copper manganese gallium sulfide CuMnGaS3 (P1, No. 1), udud magnetic order
functional: HSE06
net spin moment: 0.00 μB/atom

MoS2Se4V2 (P3m1, No. 156)
functional: HSEsol
net spin moment: 0.22 μB/atom

ZrVS3Se (Pm), +1.5% uniaxial strain along [010], other dimensions held
functional: MS-B86bl
net spin moment: 0.17 μB/atom

C2FeLiO6 (R-3, No. 148)
functional: HSE06
remark: not the ground state
net spin moment: 0.50 μB/atom

intermetallic Be5Fe (F-43m, No. 216), +3% uniaxial strain parallel to [001]
functional: TM
net spin moment: 0.26 μB/atom

manganese rhodium cobalt silicide MnRhCoSi (F-43m, No. 216)
functional: HSE12
net spin moment: 1.28 μB/atom

iron(II) sulfide (P-6m2, No. 187), same cell size and shape as TiS
functional: PBEsol+SOC
net spin moment: 1.41 μB/atom

FeO9RuSr3Zr (P3m1, No. 156)
functional: mBEEF
net spin moment: 0.27 μB/atom

Co5Ni3 (Cmmm)
functional: MN15-L
net spin moment: 1.48 μB/atom

intermetallic Ti2Ni5 (R-3m, No. 166)
functional: r2SCAN
net spin moment: 0.34 μB/atom

Co2Si (Fm-3m)
functional: TPSS
net spin moment: 0.12 μB/atom

scandium iron cobalt carbide ScFe2CoC (P4/mmm, No. 123)
functional: PBEsol
remark: doubtful: two programs disagree under PBEsol
net spin moment: 0.10 μB/atom

intermetallic CoPt3 (Pm-3m, No. 221), +2% biaxial strain parallel to (110)
functional: HSE06
net spin moment: 0.77 μB/atom
measured: unstrained Co0.25Pt0.75 (Pm-3m): saturation moment per atom = 0.61 μB

NdPd2Sn2 (I4/mmm)
functional: PBEsol
net spin moment: 0.72 μB/atom

K2MnF5 (P4/mmm)
functional: PBEsol+SOC
remark: not the ground state
net spin moment: 0.50 μB/atom

O9Pb3RuTiZr (Amm2, No. 38)
functional: WC
net spin moment: 0.13 μB/atom

tungsten niobium chromium nitride WNb2Cr2N5 (Imm2, No. 44)
functional: r2SCAN
net spin moment: 0.48 μB/atom

ClCs2F5MnNa (I4mm, No. 107)
functional: HSE06
net spin moment: 0.40 μB/atom

niobium ruthenium iridium oxide Nb2RuIrO8 (Imm2, No. 44)
functional: AM05
net spin moment: 0.07 μB/atom

zinc cobalt oxide ZnCoO2 (Pmmm, No. 47)
functional: HSE06
net spin moment: 0.00 μB/atom

Ba5V5O14 (P-3m1), +1.5% biaxial strain in the (0001) plane, other dimensions held
functional: PBEsol
net spin moment: 0.21 μB/atom

titanium iridium oxide TiIrO3 (R3c, No. 161)
functional: HSE06
net spin moment: 0.20 μB/atom

Co2Pt4AuNi (P4mm)
functional: PBEsol
net spin moment: 0.73 μB/atom

MnN2S2 (P-3m1, No. 164)
functional: TASK
net spin moment: 0.60 μB/atom